{"formula": "ErVO4", "sg": "I41/amd", "measured": "C11 = 256.6 GPa (Brillouin scattering), C12 = 53 GPa (Brillouin scattering), C13 = 79 GPa (Brillouin scattering)", "xc": "SCAN", "shear modulus (isotropic average) [GPa]": 56.5, "orientation-averaged Young's modulus [GPa]": 151, "orientation-averaged Poisson's ratio": 0.337, "elastic stiffness c11 [GPa]": 276, "elastic stiffness c12 [GPa]": 59.5, "elastic stiffness c13 [GPa]": 99.7}
{"formula": "TbB4 (terbium tetraboride)", "sg": "P4/mbm, No. 127", "measured": "a = 7.119, c = 4.029 Å (295 K, synchrotron powder XRD)", "xc": "LDA", "lattice parameter a [Å]": 7.015, "length of lattice vector c [Å]": 3.965}
{"formula": "PbVO2(SeO3)F", "sg": "Pbca, No. 61", "xc": "vdW-DF3-opt2", "heat of formation [eV per atom]": -1.84}
{"formula": "NaCrSi2O6 pyroxene", "xc": "revPBE+D3", "heat of formation [eV per atom]": -2.43}
{"formula": "gamma-CuTi-type TiAg", "measured": "a = 4.11 Å (tP4)", "xc": "HSE", "lattice parameter a [Å]": 2.906, "length of lattice vector c [Å]": 8.180}
{"formula": "zinc-blende boron phosphide", "sg": "F-43m, No. 216", "measured": "formation enthalpy = -115 kJ/mol, or -0.598 eV per atom (give or take 0.024, from β-rhombohedral boron and white phosphorus, at 298 K, by fluorine combustion calorimetry)", "xc": "r2SCANh", "heat of formation [eV per atom]": -0.50}
{"formula": "LuNiSi3", "sg": "Cmmm, No. 65", "xc": "vdW-DF3-opt2", "lattice parameter a [Å]": 3.904, "length of lattice vector b [Å]": 20.845, "length of lattice vector c [Å]": 3.896}
{"formula": "half-Heusler ErPdBi", "xc": "rev-vdW-DF2", "volume [Å³ per atom]": 24.4}
{"formula": "CsLiSO4", "sg": "Pnma", "xc": "rev-vdW-DF2", "heat of formation [eV per atom]": -2.00}
{"formula": "Tl3PS4 (thallium tetrathiophosphate)", "sg": "Pnma, No. 62", "measured": "volume = 26.53 Å³/atom (diffraction)", "xc": "BLYP", "remark": "it relaxed far from the starting structure", "volume [Å³ per atom]": 34.5}
{"formula": "Er2CdS4 spinel", "measured": "band gap = 1.8 eV (spinel)", "xc": "r2SCAN+D3", "remark": "4f levels left out", "calculated electronic band gap [eV]": 1.56}
{"formula": "Nd3Ni13B2", "sg": "P6/mmm, No. 191", "xc": "PBE+D3", "heat of formation [eV per atom]": -0.37}